Computed values

[HSE06@PBE] Lu2O2S (P-3m1): calculated minimum direct band gap = 4.223 eV [experimental value: optical gap 4.48 eV (at an unstated temperature, by diffuse reflectance, on a powder)]
[revPBE] AlLaLu2O6 (I4/m): me* = 0.35 m0
[DFT-PBE] PdCo2Fe (P4mm): D(E) averaged from about 0.2 eV below to about 0.2 eV above EF = 0.864 states/eV per atom, mean Fermi speed = 3.332 10⁵ m/s, spin polarization around the Fermi energy = -63.31 %, highest spin magnetic moment among all atomic sites = 2.859 μ_B, isotropically averaged Drude plasma energy = 6.123 eV, ab-plane unscreened plasma frequency = 6.471 eV
[DFT-PBEsol] ordered Ga0.8Al0.2P0.8As0.2 (R3m): me* = 0.37 m0
[DFT-r2SCAN] ReMoS2Se2 (P3m1): D(E) averaged from about 0.2 eV below to about 0.2 eV above EF = 0.471 states/eV per atom
[PBEsol+D3] ZnSiCl6 (R-3): me* = 0.50 m0
[DFT-PBE] Pd3Nb4P8 (P-4m2): D(E) averaged from about 0.4 eV below to about 0.4 eV above EF = 0.417 states/eV per atom
[DFT-PBEsol] SbVSe4, nanosheet (remark: not the ground state): net magnetization = 0.1 μB/atom